With r2SCAN, we obtain for SrMg5Pd2 (No. 71) a volume of 22.9 Å³ per atom.
Calculations on MgCu2Sn (No. 225) with r2SCAN yield a volume of 15.9 Å³ per atom.
With r2SCAN, we obtain for AuRhTe2 (No. 166) a volume of 27.0 Å³ per atom.
With PBEsol, we obtain for Ti3Ga (No. 223) a volume of 15.7 Å³ per atom. Experiment gives Ti3Ga (P63/mmc) a volume of 16.54 Å³/atom (diffraction).
With PBEsol, we obtain for In2PbBr2I2 (No. 12) (biaxially strained by +1.6% in the (100) plane) a volume of 37.4 Å³ per atom.
With PET-OMat-S (machine-learned potential), we obtain for CaCu2GeS4 (No. 23) a volume of 20.8 Å³ per atom.
Calculations on GaAl3N3P (No. 8) (biaxially strained by -1.5% in the (010) plane) with LDA yield a volume of 12.3 Å³ per atom.
With r2SCAN+D3(BJ), we obtain for CdO (Fm-3m) a volume of 13.0 Å³ per atom. Measurements on it find a volume of 12.94 Å³/atom (diffraction).
With PET-OMat-S+D3(BJ) (machine-learned potential), we obtain for B2PAs (No. 122) a volume of 12.4 Å³ per atom.
With r2SCAN+SOC, we obtain for Y3Lu3Ru4In2 (I4/mmm) a volume of 21.1 Å³ per atom.
Calculations on CdHg2ZnTe4 (R3m) with PBE0 yield a volume of 33.6 Å³ per atom.
Calculations on ZrGa2 (No. 191) with PBEsol yield a volume of 17.3 Å³ per atom. Measurements on ZrGa2 (Cmmm) find a volume of 17.69 Å³/atom (diffraction).
With PBEsol+D3, we obtain for potassium lanthanum sulfide (KLaS2) (No. 166) (uniaxial [1-100] strain of -3%) a volume of 27.6 Å³ per atom. Experiment gives unstrained KLaS2 (R-3m) a volume of 28.79 Å³/atom (300 K, diffraction).
With r2SCAN, we obtain for W3Fe5 (No. 123) (P = 4.5 GPa) a volume of 12.9 Å³ per atom.
Calculations on LiCa2NTe (No. 123) with HSE12 yield a volume of 20.3 Å³ per atom.
With r2SCAN, we obtain for GaAlP2 (No. 115) (biaxially strained by -0.5% in the (001) plane) a volume of 20.3 Å³ per atom.